First-principles data

BaRh4Sn6 (space group I-42m) / r2SCAN / imaginary part of the interband dielectric function at 3 eV: 16 / imaginary part of the interband dielectric function at 5 eV: 9.2
Nb6 Pd1 Ta1 (space group I4/mmm) / r2SCAN (remark: metallic, and in good metals electrons carry most of the heat) / electronic contribution to the thermal conductivity at 300 K (Wiedemann–Franz law): 28 W/m-K / Pugh's ratio B/G: 3.22 / longitudinal elastic wave velocity (vl): 5.14 km/s / transverse elastic wave velocity vt: 2.41 km/s / mean sound velocity vm: 2.71 km/s / Debye temperature: 310 K / lower limit of lattice thermal conductivity: 0.82 W/m-K
Cu4 Ga2 Sr3 (space group C2/m) / r2SCAN / volume-normalised absorption cross-section of a small spherical particle in water over 400–700 nm: 31 μm²/μm³ / volume-normalised absorption cross-section of a small spherical particle in water over 700–1350 nm: 5.0 μm²/μm³
B15 Bi2 K7 O30 Pb1 (space group R32) / r2SCAN shifted to the HSE06 gap / photon energy at which the direct absorption coefficient reaches 1 μm⁻¹: 5.37 eV / calculated absorption onset relative to the band gap: 0.84 eV / photon energy at which the direct absorption coefficient reaches 10 μm⁻¹: 5.77 eV / α_direct at λ = 589 nm: 0.00 per μm / ideal PCE at 0.5 μm absorber thickness (direct transitions only): 0.0 %
C14H13NO2 (space group P-1) / r2SCAN+rVV10 / number of electrons in occupied 2p states per N atom: 3.6 / occupied N 2p band centre relative to the VBM: -5.90 eV
CuGeSe3 (space group P21/m) / r2SCAN+rVV10 / formation enthalpy: -0.19 eV per atom
Ni(NO3)2·6H2O (space group P-1) / r2SCAN+U+rVV10 shifted to the HSE06 gap / n(589 nm) nearly ⊥ ab: 1.46 / n (λ = 589 nm, E at 7° to a): 1.64 / principal refractive index at 589 nm (6° from b): 1.67
Bi1 Cs2 F6 K1 (space group Fm-3m) / r2SCAN / cell volume per atom: 22.1 Å3/atom [measured: volume 21.83 Å³/atom (diffraction)]
ErCu4Ag (space group F-43m) / r2SCAN / lightness (L*): 82 / CIE a*: -5 / CIE b*: 6 / CIELAB chroma: 8
Hf3 Sn1 V8 (space group P3m1) / r2SCAN / total magnetic moment per atom: 0.00 μ_B/atom
Ca2 Ge1 Ni4 Si3 (space group P-4m2) / r2SCAN / modulus of the germanium nuclear quadrupole coupling e²Qq/h: 45.4 MHz / frequency of the uppermost Ge NQR line: 7.56 MHz
C18H16N4Pt (space group C2/c) / r2SCAN+rVV10 / cell volume per atom: 9.7 Å3/atom
Bi1 Sc6 Se3 Si2 (space group C2/m) / r2SCAN (remark: metallic, and in good metals electrons carry most of the heat) / Pugh's ratio B/G: 1.57 / longitudinal elastic wave velocity (vl): 5.35 km/s / transverse elastic wave velocity vt: 3.14 km/s / mean sound velocity vm: 3.48 km/s / Debye temperature: 371 K / lower limit of lattice thermal conductivity: 0.83 W/m-K
Co1 Rh2 (space group P-3m1) / r2SCAN / ρ × λ (worst axis): 18.4 ×10⁻¹⁶ Ω m²
CoW2Cl10 (space group Cc) / r2SCAN+U+rVV10 / in-plane hole mass: 6.1 m₀ / hole density-of-states effective mass: 6.2 m₀ / valence-band effective DOS at 300 K: 3.9e+20 per cm³ / splitting between the top valence band and the next same-spin band: 0.00 eV / ΔE to VB top of opposite spin: 0.91 eV
Cu1 I4 Ni1 (space group C2) / r2SCAN+U+rVV10 shifted to the HSE06 gap / calculated absorption onset relative to the band gap: 0.12 eV / photon energy at which the direct absorption coefficient reaches 10 μm⁻¹: 1.17 eV / α_direct at λ = 589 nm: 13 per μm / ideal PCE at 0.5 μm absorber thickness (direct transitions only): 28.7 %